DFT results

MACE-MPA-0 (machine-learned potential) predicts that ClO6SrTl [P312, #149] has a volume of 15.0 Å³/atom.
r²SCAN predicts that ordered MgSi0.25Ge0.75P0.5As1.5 [P1, #1] (+1.5% uniaxial strain parallel to [001]) has a volume of 23.7 Å³/atom.
r2SCAN+rVV10 gives C2H2Cl4 [P2_1/c, #14] a volume of 16.9 Å³/atom. In the lab, C2H2Cl4 (P21/c) shows a volume of 18.25 Å³/atom (150 K, diffraction).
GGA-PBEsol predicts that BBe2F2KO3 [R-3c, #167] has a volume of 11.8 Å³/atom. In the lab, BBe2F2KO3 (R-3c) shows a volume of 11.75 Å³/atom (291 K, diffraction).
GGA-PBEsol predicts that AlCo3 [Pm-3m] (-1.5% biaxial strain in the (001) plane) has a volume of 10.9 Å³/atom.
MACE-MPA-0 (machine-learned potential) gives FeSb3Te4Y8 [R-3m, #166] a volume of 29.5 Å³/atom.
GGA-PBEsol gives Hf3Ni2P4Pd2 [Pm, #6] a volume of 15.2 Å³/atom.
r²SCAN predicts that Al3Pt4Ti [P4/mmm, #123] has a volume of 14.7 Å³/atom.
r²SCAN predicts that Nb3Ta4 [P6/mmm, #191] has a volume of 18.4 Å³/atom.
r²SCAN predicts that AlCoMnTa [F-43m, #216] ((110) biaxial strain, ε = +0.8%) has a volume of 13.0 Å³/atom.
r²SCAN predicts that BiNb5 [Cmmm, #65] has a volume of 19.0 Å³/atom.
HSE predicts that V8CrRe [C2/m] (remark: doubtful: it relaxed to a cell whose proportions differ from the given one's by over 8%) has a volume of 13.0 Å³/atom.
PET-OMAD-S (machine-learned potential) gives ramsdellite-type O2Ti (+3% uniaxial strain parallel to [010]) a volume of 11.5 Å³/atom. When unstrained O2Ti (Pnma) is measured, the volume is 11.43 Å³/atom (diffraction).
r²SCAN gives Fe3Si4 [C2/m, #12] (ferromagnetic) a volume of 13.1 Å³/atom.
GGA-PBEsol gives AgPS2 [P4mm] a volume of 17.9 Å³/atom.
r²SCAN predicts that Ag2CdSSnTe3 [Cm, #8] (Cm ordered phase, 50% dissimilar pairs) has a volume of 31.4 Å³/atom.
HSE predicts that Al3NbNi2 [P4/mmm, #123] has a volume of 13.3 Å³/atom.
GGA-PBEsol gives OZr2 [P-3m1, #164] a volume of 15.7 Å³/atom.
PET-OMAD-S (machine-learned potential) predicts that AuMg4PtRh2 [R-3m, #166] ((0001) biaxial strain, ε = -0.5%) has a volume of 15.1 Å³/atom.
r²SCAN predicts that BaBiCuTe3 [Cmcm, #63] has a volume of 32.3 Å³/atom.
PET-OMat-S (machine-learned potential) predicts that CuInPdTi [F-43m, #216] has a volume of 16.1 Å³/atom.
r2SCAN+D3(BJ) gives Ag3LaO4 [Pm-3n, #223] a volume of 14.1 Å³/atom.
r²SCAN gives NOV6 [R-3, #148] a volume of 11.3 Å³/atom.
rev-vdW-DF2 predicts that ordered Sc2Se1.5Te1.5 [R-3m, #166] ((0001) biaxial strain, ε = +1.5%) has a volume of 27.2 Å³/atom.